DFT results

Experiment gives Ga0.75Al0.25N (alloy, P63mc) a band gap of 3.95 eV (film, 106 nm, 300 K, spectroscopic ellipsometry). ordered Ga0.75Al0.25N (space group P-43m, #215) (+1.6% isotropic strain within the (001) plane) was studied in GLLB-SC, where its computed smallest direct gap equals 3.575 eV.

Within PBE, Ge3Si (space group P-4m2) is found to have a computed smallest direct gap of 0.405 eV.

Within PBE, ordered Si0.5Sn0.5 (space group C2/c, #15) is found to have a mean distance from the Sn site to its 4 nearest neighbours of 2.736 Å.

Within MACE-MPA-0 (machine-learned potential), ordered In0.25Ga0.75N (space group Cm, #8) is found to have a bulk modulus of 141 GPa.

Within r2SCAN, WReSe3Te (space group P3m1, #156) is found to have a density of states within about 0.2 eV of the Fermi level of 0.332 states/eV per atom, a spin polarisation near the Fermi level of 74.94 % and a largest spin moment on one atom of 0.908 μB.

Within LDA, Fe4C (space group Pm-3m) (on the lattice of Fe4N) is found to have a mean distance to the nearest neighbour of 1.974 Å and a mean distance from the C site to its 6 nearest neighbours of 1.823 Å.

YCl (space group P63mc, #186) was studied in r2SCAN+rVV10, where its energy relative to the R-3m structure equals 163.7 meV/atom.

A two-dimensional (2D) nanosheet of Bi2SSeTe (both in-plane lattice constants changed by -1.5%) was studied in r2SCAN (remark: without LO-TO splitting), where its highest zone-center phonon equals 239 cm⁻¹.

AgCu4NiSn2 (space group Amm2) (+0.5% biaxial strain in the (100) plane) was studied in PBEsol, where its density of states within about 0.2 eV of the Fermi level equals 0.387 states/eV per atom and its mean in-plane stress, positive in tension equals 0.763 GPa.

Within AM05, Ti2TaRh6Pt3 (space group Pmm2, #25) is found to have a density of states within about 0.4 eV of the Fermi level of 0.575 states/eV per atom.

NaLaZr2O6 (space group Imm2) was studied in r2SCAN, where its computed band gap equals 4.29 eV.

Within PET-MAD-S 1.6 (machine-learned potential), B5N4P (space group R3m, #160) (remark: without LO-TO splitting) is found to have a highest zone-center phonon of 1187 cm⁻¹.